DFT results

hexagonal MgMoN2 [#194]
functional: Boltzmann equation in r2SCAN
Wigner coherence term as a fraction of the total lattice thermal conductivity at room temperature (r2SCAN, Boltzmann transport): 0.0 %
directionally averaged lattice contribution to the thermal conductivity at room temperature (DFT, r2SCAN): 54.7 W m-1 K-1
ratio of largest to smallest principal lattice thermal conductivity at room temperature from the phonon Boltzmann equation at the r²SCAN level: 2.22
lattice contribution to the thermal conductivity along the least conducting axis at room temperature, calculated by solving the BTE with the r²SCAN functional: 30.16 W m-1 K-1
mean phonon Γ/ω at room temperature (r2SCAN BTE): 0.4 %

orthorhombic LiRhGeO4 [#74]
functional: Boltzmann equation in r2SCAN
Wigner coherence term as a fraction of the total lattice thermal conductivity at room temperature (r2SCAN, Boltzmann transport): 1 %
mean κ_lat at room temperature obtained by solving the phonon Boltzmann equation with r2SCAN force constants: 28.90 W m-1 K-1
ratio of largest to smallest principal lattice thermal conductivity at room temperature from the phonon Boltzmann equation at the r²SCAN level: 1.05
lattice contribution to the thermal conductivity along the least conducting axis at room temperature, calculated by solving the BTE with the r²SCAN functional: 27.96 W m-1 K-1
mean phonon Γ/ω at room temperature (r2SCAN BTE): 0.8 %
r2SCAN lattice thermal conductivity at room temperature for a grain size of 20 nm: 5.9 W m-1 K-1

LaSiP3 [P21/c]
functional: r²SCAN
Wigner coherence term as a fraction of the total lattice thermal conductivity at room temperature (r2SCAN, Boltzmann transport): 3 %
maximum-to-minimum directional phonon thermal conductivity ratio at room temperature from the r²SCAN functional: 1.4
lattice thermal conductivity along the least conductive direction at room temperature (r2SCAN): 3.44 W m-1 K-1
mean relative phonon linewidth at room temperature (r2SCAN): 1.1 %
max. principal κ_L (300 K, BTE, r2SCAN): 4.85 W m-1 K-1
κ-weighted median phonon MFP (r2SCAN, BTE, 300 K): 54.5 nm

tetragonal BaGe2P2 [#105]
functional: Boltzmann equation in r2SCAN
Wigner coherence term as a fraction of the total lattice thermal conductivity at room temperature (r2SCAN, Boltzmann transport): 7 %
directionally averaged lattice contribution to the thermal conductivity at room temperature (DFT, r2SCAN): 2.21 W m-1 K-1
ratio of largest to smallest principal lattice thermal conductivity at room temperature from the phonon Boltzmann equation at the r²SCAN level: 1.01
lattice contribution to the thermal conductivity along the least conducting axis at room temperature, calculated by solving the BTE with the r²SCAN functional: 2.20 W m-1 K-1
mean phonon Γ/ω at room temperature (r2SCAN BTE): 1.8 %

orthorhombic TcP3 [#62]
functional: r²SCAN
Wigner coherence term as a fraction of the total lattice thermal conductivity at room temperature (r2SCAN, Boltzmann transport): 1 %
maximum-to-minimum directional phonon thermal conductivity ratio at room temperature from the r²SCAN functional: 1.6
lattice thermal conductivity along the least conductive direction at room temperature (r2SCAN): 20.83 W m-1 K-1
mean relative phonon linewidth at room temperature (r2SCAN): 0.4 %
max. principal κ_L (300 K, BTE, r2SCAN): 33.73 W m-1 K-1
κ-weighted median phonon MFP (r2SCAN, BTE, 300 K): 81.4 nm

cubic CoSb3 [#204]
functional: Boltzmann equation in r2SCAN
Wigner coherence term as a fraction of the total lattice thermal conductivity at room temperature (r2SCAN, Boltzmann transport): 1 %
directionally averaged lattice contribution to the thermal conductivity at room temperature (DFT, r2SCAN): 12.66 W m-1 K-1
ratio of largest to smallest principal lattice thermal conductivity at room temperature from the phonon Boltzmann equation at the r²SCAN level: 1.00
lattice contribution to the thermal conductivity along the least conducting axis at room temperature, calculated by solving the BTE with the r²SCAN functional: 12.66 W m-1 K-1
mean phonon Γ/ω at room temperature (r2SCAN BTE): 0.4 %
expt.: thermal conductivity 10 W/(m K) (300 K)

Y3ONSe2 [C2/m]
functional: Boltzmann equation in r2SCAN
Wigner coherence term as a fraction of the total lattice thermal conductivity at room temperature (r2SCAN, Boltzmann transport): 4 %
directionally averaged lattice contribution to the thermal conductivity at room temperature (DFT, r2SCAN): 4.6 W m-1 K-1
ratio of largest to smallest principal lattice thermal conductivity at room temperature from the phonon Boltzmann equation at the r²SCAN level: 1.88
lattice contribution to the thermal conductivity along the least conducting axis at room temperature, calculated by solving the BTE with the r²SCAN functional: 3.48 W m-1 K-1
mean phonon Γ/ω at room temperature (r2SCAN BTE): 1.2 %

skutterudite CoAs3
functional: r²SCAN
Wigner coherence term as a fraction of the total lattice thermal conductivity at room temperature (r2SCAN, Boltzmann transport): 1 %
ratio of largest to smallest principal lattice thermal conductivity at room temperature from the phonon Boltzmann equation at the r²SCAN level: 1.00
lattice contribution to the thermal conductivity along the least conducting axis at room temperature, calculated by solving the BTE with the r²SCAN functional: 23.49 W m-1 K-1
mean phonon Γ/ω at room temperature (r2SCAN BTE): 0.2 %
max. principal κ_L (300 K, BTE, r2SCAN): 23.49 W m-1 K-1
κ-weighted median phonon MFP (r2SCAN, BTE, 300 K): 168.0 nm

monoclinic OsAsP [#10]
functional: Boltzmann equation in r2SCAN
Wigner coherence term as a fraction of the total lattice thermal conductivity at room temperature (r2SCAN, Boltzmann transport): 0.0 %
directionally averaged lattice contribution to the thermal conductivity at room temperature (DFT, r2SCAN): 28.3 W m-1 K-1
ratio of largest to smallest principal lattice thermal conductivity at room temperature from the phonon Boltzmann equation at the r²SCAN level: 1.35
lattice contribution to the thermal conductivity along the least conducting axis at room temperature, calculated by solving the BTE with the r²SCAN functional: 24.02 W m-1 K-1
mean phonon Γ/ω at room temperature (r2SCAN BTE): 0.5 %

wurtzite-stannite Cu2ZnSnS4
functional: r²SCAN
Wigner coherence term as a fraction of the total lattice thermal conductivity at room temperature (r2SCAN, Boltzmann transport): 2 %
ratio of largest to smallest principal lattice thermal conductivity at room temperature from the phonon Boltzmann equation at the r²SCAN level: 1.15
lattice contribution to the thermal conductivity along the least conducting axis at room temperature, calculated by solving the BTE with the r²SCAN functional: 8.09 W m-1 K-1
mean phonon Γ/ω at room temperature (r2SCAN BTE): 2.0 %
max. principal κ_L (300 K, BTE, r2SCAN): 9.31 W m-1 K-1
κ-weighted median phonon MFP (r2SCAN, BTE, 300 K): 191.8 nm

tetragonal PtSe [#131]
functional: r²SCAN
Wigner coherence term as a fraction of the total lattice thermal conductivity at room temperature (r2SCAN, Boltzmann transport): 0.0 %
ratio of largest to smallest principal lattice thermal conductivity at room temperature from the phonon Boltzmann equation at the r²SCAN level: 1.14
lattice contribution to the thermal conductivity along the least conducting axis at room temperature, calculated by solving the BTE with the r²SCAN functional: 35.04 W m-1 K-1
mean phonon Γ/ω at room temperature (r2SCAN BTE): 0.3 %
max. principal κ_L (300 K, BTE, r2SCAN): 39.89 W m-1 K-1
κ-weighted median phonon MFP (r2SCAN, BTE, 300 K): 181.5 nm

CaBeAsF [P4/nmm]
functional: r²SCAN
Wigner coherence term as a fraction of the total lattice thermal conductivity at room temperature (r2SCAN, Boltzmann transport): 2 %
maximum-to-minimum directional phonon thermal conductivity ratio at room temperature from the r²SCAN functional: 2.0
lattice thermal conductivity along the least conductive direction at room temperature (r2SCAN): 5.82 W m-1 K-1
mean relative phonon linewidth at room temperature (r2SCAN): 1.2 %
max. principal κ_L (300 K, BTE, r2SCAN): 11.91 W m-1 K-1
κ-weighted median phonon MFP (r2SCAN, BTE, 300 K): 16.5 nm

ThO2 [Fm-3m]
functional: r²SCAN
Wigner coherence term as a fraction of the total lattice thermal conductivity at room temperature (r2SCAN, Boltzmann transport): 2 %
ratio of largest to smallest principal lattice thermal conductivity at room temperature from the phonon Boltzmann equation at the r²SCAN level: 1.00
4-phonon to total scattering rate ratio for heat-carrying modes (phonon BTE, r2SCAN, 300 K): 3 %

α-P3N5 [#15]
functional: Boltzmann equation in r2SCAN
Wigner coherence term as a fraction of the total lattice thermal conductivity at room temperature (r2SCAN, Boltzmann transport): 6 %
directionally averaged lattice contribution to the thermal conductivity at room temperature (DFT, r2SCAN): 8.92 W m-1 K-1
ratio of largest to smallest principal lattice thermal conductivity at room temperature from the phonon Boltzmann equation at the r²SCAN level: 1.76
lattice contribution to the thermal conductivity along the least conducting axis at room temperature, calculated by solving the BTE with the r²SCAN functional: 7.12 W m-1 K-1
mean phonon Γ/ω at room temperature (r2SCAN BTE): 1.5 %

delafossite CuRhO2
functional: r²SCAN
Wigner coherence term as a fraction of the total lattice thermal conductivity at room temperature (r2SCAN, Boltzmann transport): 0.0 %
mean phonon Γ/ω at room temperature (r2SCAN BTE): 0.5 %
average LTC at room temperature excluding isotope scattering, from r2SCAN Boltzmann transport calculations: 83.57 W m-1 K-1
4-phonon to total scattering rate ratio for heat-carrying modes (phonon BTE, r2SCAN, 300 K): 19 %

LuCo3O6 [Pnma]
functional: Boltzmann equation in r2SCAN
Wigner coherence term as a fraction of the total lattice thermal conductivity at room temperature (r2SCAN, Boltzmann transport): 6 %
mean phonon Γ/ω at room temperature (r2SCAN BTE): 0.7 %